First-principles data

crystal & space group & system & functional & volume per atom [Å³ per atom] & experiment \\
\hline
rhombohedral CsLuSeTe & R3m, #160 & - & r2SCAN+D3(BJ)-ATM+SOC & 34 & - \\
tetragonal W$_2$Mo$_2$Si$_7$Ge & I4mm, #107 & - & r2SCAN+SOC & 14 & - \\
orthorhombic TiTaSi$_4$ & F222, #22 & - & BEEF-vdW & 14 & - \\
InAl2N3 & P-3m1 & at 6 GPa & GGA-PBEsol & 9 & - \\
monoclinic SnPb$_2$SiO$_8$ & C2/m, #12 & - & r²SCAN & 12 & - \\
rhombohedral Pb$_2$CdSn$_2$S$_5$ & R$\bar{3}$m, #166 & +0.75% biaxial strain in the (0001) plane & r2SCANh & 25 & - \\
CrB-type VB & Cmcm & - & optB88-vdW & 9 & volume = 9.43 Å³/atom (diffraction) \\
AuGeAs2 & C2/m & - & HSE & 20 & - \\